Computed values

Task: estimate the r2SCAN result for Cs2RuBrCl5 (I4mm).
Answer: mean atomic volume 31 Å³/atom

Task: estimate the r2SCAN result for tetragonal AlB4N5 (#82) (+3% biaxial strain in the (001) plane).
Answer: strain perpendicular to the (001) plane -1.879 %

Q: What does r2SCAN give for Ni2ScGe2 (I4/mmm)?
A: The D(E) averaged from about 0.2 eV below to about 0.2 eV above E_F is 0.739 states/eV per atom, the orientationally averaged unscreened plasma frequency is 4.800 eV, the in-plane Drude plasma frequency is 4.168 eV, the bare c-axis plasma frequency ω_p,c is 5.864 eV, the mean ρ_0 × λ over crystal directions is 9.563 10⁻¹⁶ Ω m² and the in-plane ρλ product is 11.78 10⁻¹⁶ Ω m².

Q: What does r²SCAN+SOC give for hexagonal TiAs (#187)?
A: The net spin moment is 0.4 μ_B/atom.

Q: What does r2SCAN give for cubic HfPtNiZn (#216) (+1% biaxial strain in the (111) plane) (remark: without LO-TO splitting)?
A: The top zone-centre optical mode is 175 1/cm.

Q: What does PBEsol give for rhombohedral CsRbK2MgAs2 (#160)?
A: The lowest zone-center optical phonon frequency (negative if imaginary) is 30.73 1/cm.

Q: What does LDA give for monoclinic ordered Sn3.5Ge3Si0.5Pb (#6)?
A: The enthalpy of formation is 0.1 eV/atom.

Q: What does HSE06+D3(BJ) give for monoclinic POFCl2 (#14) (at 2 GPa)?
A: The mean atomic volume is 19 Å³/atom.

Q: What does HSE06 give for monoclinic CsAuF5 (#12)?
A: The calculated band gap E_g is 0.0 eV.

Task: estimate the B3PW91 result for tetragonal ordered Mg0.5Cd0.5S (#141).
Answer: calculated direct band gap 2.843 eV

Q: What does r2SCAN give for tetragonal Hf5AlN4 (#87) (at 6 GPa)?
A: The lowest zone-center optical phonon frequency (negative if imaginary) is 74.92 1/cm.

In experiments on BeTe (F-43m), the highest zone-centre phonon is 461 cm⁻¹ (film, Raman scattering).
Task: estimate the r2SCAN result for tetragonal BeTe (#136) (at 1 GPa) (remark: without LO-TO splitting).
Answer: top zone-centre optical mode 514 1/cm

Task: estimate the rVV10 result for Ge4F4I3Br (Cm).
Answer: mean atomic volume 25 Å³/atom

Task: estimate the PBEsol on HSE06 bands + SOC result for tetragonal ScGaAlN3 (#107).
Answer: electron mobility averaged over all directions at 300 K 210.2 cm²/Vs, 300 K electron mobility parallel to the basal plane 314.6 cm²/Vs, μ_e,∥c (300 K) 1.542 cm²/Vs, electron mobility parallel to the applied stress at 300 K 1.542 cm²/Vs, electron mobility μ_e at 300 K averaged over directions normal to the stress axis 314.6 cm²/Vs and directionally averaged hole mobility at 300 K 158.6 cm²/Vs

Task: estimate the rSCAN result for orthorhombic Rb2PdF3Br (#38).
Answer: calculated direct band gap 1.551 eV

Q: What does r²SCAN+D3(BJ) give for GaVO4 (C2/m) (remark: doubtful)?
A: The electron effective mass is 1.88 mₑ.

Task: estimate the PBEsol result for tetragonal CuMn2InTe4 (#121).
Answer: mean atomic volume 29 Å³/atom

Task: estimate the HSE06 result for rhombohedral ordered Cd0.5Hg0.5S (#160) (at 4.5 GPa) (remark: without LO-TO splitting).
Answer: top zone-centre optical mode 322 1/cm

Q: What does r2SCAN give for tetragonal MoCu3Zn2 (#123)?
A: The calculated band gap E_g is 0.0 eV.

Experimentally, BaZrO3 (Pm-3m) has a static permittivity of 43 (perovskite, 298 K).
Q: What does r2SCAN give for cubic BaZrO3 (#221)?
A: The static k value is 54.

Q: What does PBEsol give for cubic ScZrRhCu (#216) (at 3 GPa)?
A: The calculated band gap E_g is 0.0 eV.

Q: What does HSE06 give for orthorhombic PInO3 (#36) (remark: doubtful: it includes the strain energy of another functional's geometry)?
A: The enthalpy of formation is -1.8 eV/atom.

Q: What does MS-B86bl give for tetragonal SrYAl4 (#119)?
A: The mean atomic volume is 25 Å³/atom.

Q: What does HSE06 give for rhombohedral ordered In0.6Ga0.4As0.8Sb0.2 (#160) (-1% biaxial strain in the (0001) plane)?
A: The mean atomic volume is 27 Å³/atom.